[DFT-PBE] hexagonal YNb₆Sn₆ [P6/mmm]: atomic volume = 22 Å^3/atom [experimental value: volume 20.92 Å³/atom (293 K, diffraction)]